## CdAgTlTe3 (Cm, No. 8), temperature: 300
Boltzmann equation in PET-OMat, on a structure that the potential relaxed and DFT didn't results
remark: without scattering by electrons
mean LTC at room temperature (phonon Boltzmann equation, machine-learned force field): 1.77 W/(m K)
BTE-calculated κ_latt in the direction of easiest heat flow at room temperature (ML interatomic potential): 1.86 W/(m K)
smallest eigenvalue of κ_lat (ML potential, phonon BTE, T = 300 K): 1.67 W/(m K)
κL anisotropy (max/min) at room temperature from the phonon BTE with an ML potential: 1.12
isotropic average of κl at room temperature in the absence of isotopic disorder (MLFF-based Boltzmann transport calculation): 1.77 W/(m K)
aa component of the lattice thermal conductivity tensor at room temperature (phonon Boltzmann equation, ML interatomic potential): 1.74 W/(m K)

## Co2CaO4 (Pnma, No. 62), temperature: 300
Boltzmann equation in PET-MAD, on a structure that the potential relaxed and DFT didn't results
mean LTC at room temperature (phonon Boltzmann equation, machine-learned force field): 27.88 W/(m K)
BTE-calculated κ_latt in the direction of easiest heat flow at room temperature (ML interatomic potential): 47.04 W/(m K)
smallest eigenvalue of κ_lat (ML potential, phonon BTE, T = 300 K): 16.98 W/(m K)
κL anisotropy (max/min) at room temperature from the phonon BTE with an ML potential: 2.77
isotropic average of κl at room temperature in the absence of isotopic disorder (MLFF-based Boltzmann transport calculation): 28.19 W/(m K)
average phonon broadening relative to mode frequency at room temperature from the BTE with a machine-learning force field: 0.60 %

## ZnGa2O4 (Fd-3m), temperature: 300, grain: 20
Boltzmann equation in PET-MAD, on a structure that the potential relaxed and DFT didn't results
mean LTC at room temperature (phonon Boltzmann equation, machine-learned force field): 21.23 W/(m K)
BTE-calculated κ_latt in the direction of easiest heat flow at room temperature (ML interatomic potential): 21.23 W/(m K)
smallest eigenvalue of κ_lat (ML potential, phonon BTE, T = 300 K): 21.23 W/(m K)
κL anisotropy (max/min) at room temperature from the phonon BTE with an ML potential: 1.00
isotropic average of κl at room temperature in the absence of isotopic disorder (MLFF-based Boltzmann transport calculation): 21.60 W/(m K)
average phonon broadening relative to mode frequency at room temperature from the BTE with a machine-learning force field: 1.60 %
lab value: thermal conductivity 19.46 W/(m K) (polycrystal, 295 K)

## CuGaTe2 (copper gallium telluride) (I-42d, No. 122), temperature: 300
Boltzmann equation in PET-MAD, on a structure that the potential relaxed and DFT didn't results
mean LTC at room temperature (phonon Boltzmann equation, machine-learned force field): 12.11 W/(m K)
BTE-calculated κ_latt in the direction of easiest heat flow at room temperature (ML interatomic potential): 12.12 W/(m K)
smallest eigenvalue of κ_lat (ML potential, phonon BTE, T = 300 K): 12.09 W/(m K)
κL anisotropy (max/min) at room temperature from the phonon BTE with an ML potential: 1.00
isotropic average of κl at room temperature in the absence of isotopic disorder (MLFF-based Boltzmann transport calculation): 12.38 W/(m K)
average phonon broadening relative to mode frequency at room temperature from the BTE with a machine-learning force field: 1.14 %
lab value: thermal conductivity 7.4 W/(m K) (300 K)

## Ti3GeO8 (C222, No. 21), temperature: 300
Boltzmann equation in PET-MAD, on a structure that the potential relaxed and DFT didn't results
mean LTC at room temperature (phonon Boltzmann equation, machine-learned force field): 8.78 W/(m K)
BTE-calculated κ_latt in the direction of easiest heat flow at room temperature (ML interatomic potential): 10.30 W/(m K)
smallest eigenvalue of κ_lat (ML potential, phonon BTE, T = 300 K): 5.92 W/(m K)
κL anisotropy (max/min) at room temperature from the phonon BTE with an ML potential: 1.74
isotropic average of κl at room temperature in the absence of isotopic disorder (MLFF-based Boltzmann transport calculation): 8.83 W/(m K)
average phonon broadening relative to mode frequency at room temperature from the BTE with a machine-learning force field: 3.13 %

## Sc2S3 (scandium(III) sulfide) (Fddd, No. 70), temperature: 300
Boltzmann equation in PET-MAD, on a structure that the potential relaxed and DFT didn't results
mean LTC at room temperature (phonon Boltzmann equation, machine-learned force field): 5.51 W/(m K)
BTE-calculated κ_latt in the direction of easiest heat flow at room temperature (ML interatomic potential): 5.86 W/(m K)
smallest eigenvalue of κ_lat (ML potential, phonon BTE, T = 300 K): 4.93 W/(m K)
κL anisotropy (max/min) at room temperature from the phonon BTE with an ML potential: 1.19
isotropic average of κl at room temperature in the absence of isotopic disorder (MLFF-based Boltzmann transport calculation): 5.53 W/(m K)
average phonon broadening relative to mode frequency at room temperature from the BTE with a machine-learning force field: 1.10 %

## CdIn2S4 (cadmium indium sulfide) (Fd-3m, No. 227), temperature: 300
Boltzmann equation in PET-MAD, on a structure that the potential relaxed and DFT didn't results
mean LTC at room temperature (phonon Boltzmann equation, machine-learned force field): 4.65 W/(m K)
BTE-calculated κ_latt in the direction of easiest heat flow at room temperature (ML interatomic potential): 4.65 W/(m K)
smallest eigenvalue of κ_lat (ML potential, phonon BTE, T = 300 K): 4.65 W/(m K)
κL anisotropy (max/min) at room temperature from the phonon BTE with an ML potential: 1.00
isotropic average of κl at room temperature in the absence of isotopic disorder (MLFF-based Boltzmann transport calculation): 4.67 W/(m K)
average phonon broadening relative to mode frequency at room temperature from the BTE with a machine-learning force field: 2.43 %

## Ti3Ca2O8 (C2/m, No. 12), temperature: 300, grain: 20
Boltzmann equation in PET-MAD, on a structure that the potential relaxed and DFT didn't results
mean LTC at room temperature (phonon Boltzmann equation, machine-learned force field): 3.42 W/(m K)
BTE-calculated κ_latt in the direction of easiest heat flow at room temperature (ML interatomic potential): 3.88 W/(m K)
smallest eigenvalue of κ_lat (ML potential, phonon BTE, T = 300 K): 2.75 W/(m K)
κL anisotropy (max/min) at room temperature from the phonon BTE with an ML potential: 1.41
isotropic average of κl at room temperature in the absence of isotopic disorder (MLFF-based Boltzmann transport calculation): 3.43 W/(m K)
average phonon broadening relative to mode frequency at room temperature from the BTE with a machine-learning force field: 6.17 %

## Ti2CdO5 (Cmcm, No. 63), temperature: 300
Boltzmann equation in PET-MAD, on a structure that the potential relaxed and DFT didn't results
mean LTC at room temperature (phonon Boltzmann equation, machine-learned force field): 2.84 W/(m K)
BTE-calculated κ_latt in the direction of easiest heat flow at room temperature (ML interatomic potential): 3.73 W/(m K)
smallest eigenvalue of κ_lat (ML potential, phonon BTE, T = 300 K): 2.27 W/(m K)
κL anisotropy (max/min) at room temperature from the phonon BTE with an ML potential: 1.64
isotropic average of κl at room temperature in the absence of isotopic disorder (MLFF-based Boltzmann transport calculation): 2.84 W/(m K)
average phonon broadening relative to mode frequency at room temperature from the BTE with a machine-learning force field: 7.12 %

## half-Heusler RuNbSb (F-43m, No. 216), temperature: 300
Boltzmann equation in PET-MAD, on a structure that the potential relaxed and DFT didn't results
mean LTC at room temperature (phonon Boltzmann equation, machine-learned force field): 17.11 W/(m K)
BTE-calculated κ_latt in the direction of easiest heat flow at room temperature (ML interatomic potential): 17.11 W/(m K)
smallest eigenvalue of κ_lat (ML potential, phonon BTE, T = 300 K): 17.11 W/(m K)
κL anisotropy (max/min) at room temperature from the phonon BTE with an ML potential: 1.00
isotropic average of κl at room temperature in the absence of isotopic disorder (MLFF-based Boltzmann transport calculation): 17.50 W/(m K)
average phonon broadening relative to mode frequency at room temperature from the BTE with a machine-learning force field: 0.50 %

## baddeleyite-type niobium oxynitride (P21/c, No. 14), temperature: 300
Boltzmann equation in PET-MAD, on a structure that the potential relaxed and DFT didn't results
mean LTC at room temperature (phonon Boltzmann equation, machine-learned force field): 18.74 W/(m K)
BTE-calculated κ_latt in the direction of easiest heat flow at room temperature (ML interatomic potential): 19.91 W/(m K)
smallest eigenvalue of κ_lat (ML potential, phonon BTE, T = 300 K): 17.60 W/(m K)
κL anisotropy (max/min) at room temperature from the phonon BTE with an ML potential: 1.13
isotropic average of κl at room temperature in the absence of isotopic disorder (MLFF-based Boltzmann transport calculation): 18.75 W/(m K)
average phonon broadening relative to mode frequency at room temperature from the BTE with a machine-learning force field: 1.06 %

## BeCd4S5 (I-4, No. 82), temperature: 300
Boltzmann equation in PET-MAD, on a structure that the potential relaxed and DFT didn't results
mean LTC at room temperature (phonon Boltzmann equation, machine-learned force field): 5.74 W/(m K)
BTE-calculated κ_latt in the direction of easiest heat flow at room temperature (ML interatomic potential): 5.84 W/(m K)
smallest eigenvalue of κ_lat (ML potential, phonon BTE, T = 300 K): 5.55 W/(m K)
κL anisotropy (max/min) at room temperature from the phonon BTE with an ML potential: 1.05
isotropic average of κl at room temperature in the absence of isotopic disorder (MLFF-based Boltzmann transport calculation): 5.85 W/(m K)
average phonon broadening relative to mode frequency at room temperature from the BTE with a machine-learning force field: 1.33 %

## perovskite lanthanum tungsten nitride, temperature: 300
Boltzmann equation in PET-OMat, on a structure that the potential relaxed and DFT didn't results
mean LTC at room temperature (phonon Boltzmann equation, machine-learned force field): 4.79 W/(m K)
BTE-calculated κ_latt in the direction of easiest heat flow at room temperature (ML interatomic potential): 4.86 W/(m K)
smallest eigenvalue of κ_lat (ML potential, phonon BTE, T = 300 K): 4.76 W/(m K)
κL anisotropy (max/min) at room temperature from the phonon BTE with an ML potential: 1.02
isotropic average of κl at room temperature in the absence of isotopic disorder (MLFF-based Boltzmann transport calculation): 4.80 W/(m K)
average phonon broadening relative to mode frequency at room temperature from the BTE with a machine-learning force field: 2.50 %

## NpBi6O12 (R-3, No. 148), temperature: 300
Boltzmann equation in PET-OMat, on a structure that the potential relaxed and DFT didn't results
remark: without scattering by spins
mean LTC at room temperature (phonon Boltzmann equation, machine-learned force field): 1.36 W/(m K)
BTE-calculated κ_latt in the direction of easiest heat flow at room temperature (ML interatomic potential): 1.65 W/(m K)
smallest eigenvalue of κ_lat (ML potential, phonon BTE, T = 300 K): 1.22 W/(m K)
κL anisotropy (max/min) at room temperature from the phonon BTE with an ML potential: 1.35
isotropic average of κl at room temperature in the absence of isotopic disorder (MLFF-based Boltzmann transport calculation): 1.37 W/(m K)
aa component of the lattice thermal conductivity tensor at room temperature (phonon Boltzmann equation, ML interatomic potential): 1.22 W/(m K)

## CrAgO4 (P-1, No. 2), temperature: 300
Boltzmann equation in PET-OMat, on a structure that the potential relaxed and DFT didn't results
remark: without scattering by spins
mean LTC at room temperature (phonon Boltzmann equation, machine-learned force field): 1.83 W/(m K)
BTE-calculated κ_latt in the direction of easiest heat flow at room temperature (ML interatomic potential): 2.56 W/(m K)
smallest eigenvalue of κ_lat (ML potential, phonon BTE, T = 300 K): 0.59 W/(m K)
κL anisotropy (max/min) at room temperature from the phonon BTE with an ML potential: 4.31
isotropic average of κl at room temperature in the absence of isotopic disorder (MLFF-based Boltzmann transport calculation): 1.83 W/(m K)
aa component of the lattice thermal conductivity tensor at room temperature (phonon Boltzmann equation, ML interatomic potential): 1.32 W/(m K)

## V3Ba2O9 (P21, No. 4), temperature: 300
Boltzmann equation in PET-OMat, on a structure that the potential relaxed and DFT didn't results
remark: without scattering by spins
mean LTC at room temperature (phonon Boltzmann equation, machine-learned force field): 0.809 W/(m K)
BTE-calculated κ_latt in the direction of easiest heat flow at room temperature (ML interatomic potential): 1.04 W/(m K)
smallest eigenvalue of κ_lat (ML potential, phonon BTE, T = 300 K): 0.62 W/(m K)
κL anisotropy (max/min) at room temperature from the phonon BTE with an ML potential: 1.67
isotropic average of κl at room temperature in the absence of isotopic disorder (MLFF-based Boltzmann transport calculation): 0.81 W/(m K)
aa component of the lattice thermal conductivity tensor at room temperature (phonon Boltzmann equation, ML interatomic potential): 0.63 W/(m K)

## Ga4Mn3P6O24 (P-1, No. 2), temperature: 300
Boltzmann equation in PET-OMat, on a structure that the potential relaxed and DFT didn't results
mean LTC at room temperature (phonon Boltzmann equation, machine-learned force field): 1.32 W/(m K)
BTE-calculated κ_latt in the direction of easiest heat flow at room temperature (ML interatomic potential): 1.71 W/(m K)
smallest eigenvalue of κ_lat (ML potential, phonon BTE, T = 300 K): 0.96 W/(m K)
κL anisotropy (max/min) at room temperature from the phonon BTE with an ML potential: 1.78
isotropic average of κl at room temperature in the absence of isotopic disorder (MLFF-based Boltzmann transport calculation): 1.32 W/(m K)
average phonon broadening relative to mode frequency at room temperature from the BTE with a machine-learning force field: 3.73 %

## ordered CdTe0.5Se0.5 (I-42d, No. 122), temperature: 300
Boltzmann equation in PET-MAD, on a structure that the potential relaxed and DFT didn't results
mean LTC at room temperature (phonon Boltzmann equation, machine-learned force field): 4.37 W/(m K)
BTE-calculated κ_latt in the direction of easiest heat flow at room temperature (ML interatomic potential): 4.41 W/(m K)
smallest eigenvalue of κ_lat (ML potential, phonon BTE, T = 300 K): 4.28 W/(m K)
κL anisotropy (max/min) at room temperature from the phonon BTE with an ML potential: 1.03
isotropic average of κl at room temperature in the absence of isotopic disorder (MLFF-based Boltzmann transport calculation): 4.40 W/(m K)
average phonon broadening relative to mode frequency at room temperature from the BTE with a machine-learning force field: 3.00 %

## half-Heusler TiPtGe (F-43m), temperature: 300
Boltzmann equation in PET-OMat, on a structure that the potential relaxed and DFT didn't results
mean LTC at room temperature (phonon Boltzmann equation, machine-learned force field): 21.45 W/(m K)
BTE-calculated κ_latt in the direction of easiest heat flow at room temperature (ML interatomic potential): 21.45 W/(m K)
smallest eigenvalue of κ_lat (ML potential, phonon BTE, T = 300 K): 21.45 W/(m K)
κL anisotropy (max/min) at room temperature from the phonon BTE with an ML potential: 1.00
isotropic average of κl at room temperature in the absence of isotopic disorder (MLFF-based Boltzmann transport calculation): 22.13 W/(m K)
average phonon broadening relative to mode frequency at room temperature from the BTE with a machine-learning force field: 0.46 %

## Ga2O3 (gallium(III) oxide) (C2/m, No. 12), temperature: 300
Boltzmann equation in PET-MAD, on a structure that the potential relaxed and DFT didn't results
mean LTC at room temperature (phonon Boltzmann equation, machine-learned force field): 16.87 W/(m K)
BTE-calculated κ_latt in the direction of easiest heat flow at room temperature (ML interatomic potential): 21.13 W/(m K)
smallest eigenvalue of κ_lat (ML potential, phonon BTE, T = 300 K): 12.28 W/(m K)
κL anisotropy (max/min) at room temperature from the phonon BTE with an ML potential: 1.72
isotropic average of κl at room temperature in the absence of isotopic disorder (MLFF-based Boltzmann transport calculation): 17.04 W/(m K)
average phonon broadening relative to mode frequency at room temperature from the BTE with a machine-learning force field: 1.39 %
lab value: Ga2O3 (β, C2/m): thermal conductivity 21 W/(m K)

## kesterite SnZnCuAgSe4, temperature: 300
Boltzmann equation in PET-MAD, on a structure that the potential relaxed and DFT didn't results
mean LTC at room temperature (phonon Boltzmann equation, machine-learned force field): 1.75 W/(m K)
BTE-calculated κ_latt in the direction of easiest heat flow at room temperature (ML interatomic potential): 1.80 W/(m K)
smallest eigenvalue of κ_lat (ML potential, phonon BTE, T = 300 K): 1.64 W/(m K)
κL anisotropy (max/min) at room temperature from the phonon BTE with an ML potential: 1.09
isotropic average of κl at room temperature in the absence of isotopic disorder (MLFF-based Boltzmann transport calculation): 1.76 W/(m K)
average phonon broadening relative to mode frequency at room temperature from the BTE with a machine-learning force field: 5.09 %

## scheelite strontium tungstate (I41/a, No. 88), temperature: 300
Boltzmann equation in PET-MAD, on a structure that the potential relaxed and DFT didn't results
mean LTC at room temperature (phonon Boltzmann equation, machine-learned force field): 3.04 W/(m K)
BTE-calculated κ_latt in the direction of easiest heat flow at room temperature (ML interatomic potential): 3.20 W/(m K)
smallest eigenvalue of κ_lat (ML potential, phonon BTE, T = 300 K): 2.71 W/(m K)
κL anisotropy (max/min) at room temperature from the phonon BTE with an ML potential: 1.18
isotropic average of κl at room temperature in the absence of isotopic disorder (MLFF-based Boltzmann transport calculation): 3.06 W/(m K)
average phonon broadening relative to mode frequency at room temperature from the BTE with a machine-learning force field: 2.45 %
lab value: thermal conductivity 3 W/(m K) (single crystal, 298 K)

## CaAl4O7 (calcium dialuminate) (C2/c, No. 15), temperature: 300
Boltzmann equation in PET-MAD, on a structure that the potential relaxed and DFT didn't results
mean LTC at room temperature (phonon Boltzmann equation, machine-learned force field): 8.46 W/(m K)
BTE-calculated κ_latt in the direction of easiest heat flow at room temperature (ML interatomic potential): 11.32 W/(m K)
smallest eigenvalue of κ_lat (ML potential, phonon BTE, T = 300 K): 5.93 W/(m K)
κL anisotropy (max/min) at room temperature from the phonon BTE with an ML potential: 1.91
isotropic average of κl at room temperature in the absence of isotopic disorder (MLFF-based Boltzmann transport calculation): 8.49 W/(m K)
average phonon broadening relative to mode frequency at room temperature from the BTE with a machine-learning force field: 1.28 %

## NiSnCl6 (nickel hexachlorostannate) (P-31c, No. 163), temperature: 300
Boltzmann equation in PET-OMat, on a structure that the potential relaxed and DFT didn't results
remark: without scattering by spins
mean LTC at room temperature (phonon Boltzmann equation, machine-learned force field): 3.99 W/(m K)
BTE-calculated κ_latt in the direction of easiest heat flow at room temperature (ML interatomic potential): 5.94 W/(m K)
isotropic average of κl at room temperature in the absence of isotopic disorder (MLFF-based Boltzmann transport calculation): 4.04 W/(m K)